Computed values

When InAl2Sb3 (P3m1) is calculated with mBJ, the calculated E_g (direct) is 1.437 eV.
We ran PBE+U on NbVO5 (Cm) (+2.25% shear strain between [010] and [100]) and found that its calculated E_g (direct) is 2.162 eV.
When BaFe2TiO6 (R3) is calculated with DFT-LDA, the calculated E_g (direct) is 0.602 eV.
When HfSiO4 (I41/amd) (+3% shear strain between [110] and [001]) is calculated with DFT-LDA, the calculated E_g (direct) is 5.665 eV.
We ran GW (G0W0 from PBE) on LaLuO3 (P3m1) (remark: doubtful: the result may have an error that comes from the set-up or the analysis) and found that its calculated E_g (direct) is 5.452 eV. In the lab, LaLuO3 (Pnma) shows an optical gap of 5.6 eV (at an unstated temperature, on a single crystal).
We ran HSE06 hybrid DFT on rutile hafnium oxide (P4_2/mnm) and found that its calculated E_g (direct) is 5.632 eV. As measured, HfO2 (phase not stated) has a smallest direct gap of 5.9 eV.
We ran HSE06@PBE on ordered Ge0.5Si0.5O2 (P2_1/c) (-0.5% uniaxial strain along [100]) and found that its calculated E_g (direct) is 4.745 eV.
When InAlO3 (R32) (+1.5% uniaxial strain along [1-100]) is calculated with PBEsol+D3(BJ), the calculated E_g (direct) is 2.699 eV.
We ran HSE06@PBE on GaAlSe3 (C2/m) (at 1 GPa) and found that its calculated E_g (direct) is 1.005 eV.
We ran GGA-PBE on Sr2TiSnO6 (I4/m) and found that its calculated E_g (direct) is 3.108 eV.
When a two-dimensional structure of CaSnF2I2 is calculated with HSE06 hybrid DFT, the calculated E_g (direct) is 3.651 eV.
We ran MS2 on ordered W0.75Mo0.25S2 (P-6m2) (-0.75% biaxial strain in the (0001) plane) and found that its calculated E_g (direct) is 1.554 eV. Experiment gives W0.75Mo0.25S2 (alloy, P63/mmc) an optical gap of 1.9 eV (1 layer, reflectance contrast at room temperature).
We ran HSE06 hybrid DFT on BiAsO4 (I-4) and found that its calculated E_g (direct) is 4.621 eV.
When ordered Sn0.25Si0.75O2 (C2/m) is calculated with HSE06@PBE, the calculated E_g (direct) is 5.475 eV.
When hexagonal gallium nitride (+1.5% biaxial strain in the (0001) plane) is calculated with PBE0@PBE, the calculated E_g (direct) is 3.374 eV. In experiments on unstrained GaN (wurtzite, P63mc), the band gap is 3.44 eV (300 K).
We ran HSE06 hybrid DFT on rutile GeO2 (P42/mnm) and found that its calculated E_g (direct) is 3.736 eV. Experiment gives GeO2 (P42/mnm) a band gap of 4.68 eV (rutile, 10 K, optical absorption).
When YLaSi2O7 (C2) is calculated with HSEsol, the calculated E_g (direct) is 6.400 eV.
When Zr2TiO6 (P-3m1) is calculated with GGA-PBE, the calculated E_g (direct) is 2.025 eV.
When Pb2CdS2Se (P-3m1) is calculated with GGA-PBEsol, the calculated E_g (direct) is 0.663 eV.
When SnWO5 (Pmn2_1) is calculated with PBE0@PBE, the calculated E_g (direct) is 3.601 eV.
We ran GGA-PBEsol on Mg3CdF8 (C2/m) (on the lattice of Mg3ZnF8) and found that its calculated E_g (direct) is 5.366 eV.
When AgO4I (I-42m) (+2% biaxial strain in the (001) plane) is calculated with HSE06+D3(BJ), the calculated E_g (direct) is 2.303 eV.
When ordered MgS0.5Se0.5 (P3m1) (at 6 GPa) is calculated with GW (G0W0 from LDA), the calculated E_g (direct) is 4.397 eV.
We ran HSE06@PBE on WMo3Te8 (Pmm2) (-1% uniaxial strain along [100]) and found that its calculated E_g (direct) is 1.274 eV.
When hexagonal zinc sulfide (+2% biaxial strain in the (0001) plane, other dimensions held) is calculated with HSE06@PBE, the calculated E_g (direct) is 3.030 eV. In the lab, unstrained ZnS (2H, P63mc) shows a band gap of 3.91 eV (2 K, gap at Gamma).
When CsKCl2 (R-3m) (+1% biaxial strain in the (0001) plane) is calculated with PBE0@PBE, the calculated E_g (direct) is 7.074 eV.
We ran HSE06@PBE on BiAlO3 (R3m) (at 2.5 GPa) and found that its calculated E_g (direct) is 3.945 eV.
We ran HSE06@PBE on SnO2 (P3221) and found that its calculated E_g (direct) is 3.401 eV. Experimentally, SnO2 (P42/mnm) has a band gap of 3.6 eV (bulk).
When CaAl2ZrO6 (R32) is calculated with HSE06@PBE, the calculated E_g (direct) is 5.599 eV.
When wurtzite gallium arsenide is calculated with HSE06 hybrid DFT, the calculated E_g (direct) is 1.407 eV. Measurements on GaAs (sphalerite, F-43m) find a band gap of 1.42 eV (298 K).
When ferroelectric LiTaO3 (R3c) (-0.5% uniaxial strain along [11-20]) is calculated with PBE0@PBE, the calculated E_g (direct) is 6.342 eV. Experiment gives unstrained LiTaO3 (R3c) a smallest direct gap of 4.9 eV (298 K).
When Mg2Zn2STe3 (Pm) is calculated with DFT-LDA, the calculated E_g (direct) is 0.426 eV.